Calculated properties

rubidium hexafluorozirconate (Rb2ZrF6) (space group P-3m1, trigonal) by PBE => volume 19 Å³ per atom [experiment: volume 17.60 Å³/atom (diffraction)]